{"compound": "Na6O2BrI", "space_group": "P4/mmm", "method": "DFT-PBE", "calculated electronic band gap [eV]": 1.90}
{"compound": "Ba2CoReO6", "space_group": "Fm-3m", "method": "DFT-PBE", "calculated electronic band gap [eV]": 0.00}
{"compound": "LuInTa2O8", "space_group": "P2", "system": "(001) in-plane biaxial strain of +3%, no out-of-plane cell relaxation", "method": "HSE06@PBE", "calculated electronic band gap [eV]": 5.17}
{"compound": "In2AlGaO6", "space_group": "R3", "system": "-1.2% biaxial strain parallel to (0001)", "method": "HSE06@PBE", "calculated electronic band gap [eV]": 3.53}
{"compound": "Cs2Sn4Cl5Br5", "space_group": "Cm", "system": "[100] axis strained uniaxially by -2.4%", "method": "HSE06@PBE", "calculated electronic band gap [eV]": 3.72}
{"compound": "LaIrIn5", "space_group": "P4/mmm", "system": "+1.6% biaxial strain parallel to (001)", "method": "LDA (VWN)+SOC", "calculated electronic band gap [eV]": 0.00}
{"compound": "Ba2TaSnO6", "space_group": "P4/mmm", "system": "-1.2% biaxial strain parallel to (100)", "method": "DFT-PBE", "calculated electronic band gap [eV]": 0.00}
{"compound": "CdZn2O3", "space_group": "Cm", "method": "PW91", "calculated electronic band gap [eV]": 0.23}
{"compound": "B3 AlP", "system": "+0.5% biaxial strain parallel to (110)", "experiment": "unstrained AlP (F-43m): band gap = 2.5 eV", "method": "DFT-HSE06", "calculated electronic band gap [eV]": 2.33}
{"compound": "RuTl3", "space_group": "P42/mnm", "method": "DFT-r2SCAN", "calculated electronic band gap [eV]": 0.24}
{"compound": "2H-MoTe2", "space_group": "P63/mmc", "system": "(0001) in-plane biaxial strain of +2%, no out-of-plane cell relaxation", "experiment": "unstrained MoTe2 (2H, P63/mmc): band gap = 1.0 eV", "method": "HSE06@PBE", "calculated electronic band gap [eV]": 1.03}
{"compound": "TbAu2In", "space_group": "Fm-3m", "method": "DFT-PBEsol", "calculated electronic band gap [eV]": 0.00}